{"formula": "platinum (Pt)", "lab value": "volume = 15.09 Å³/atom (diffraction)", "xc": "DFT-PBE", "volume [Å³ per atom]": 15.6}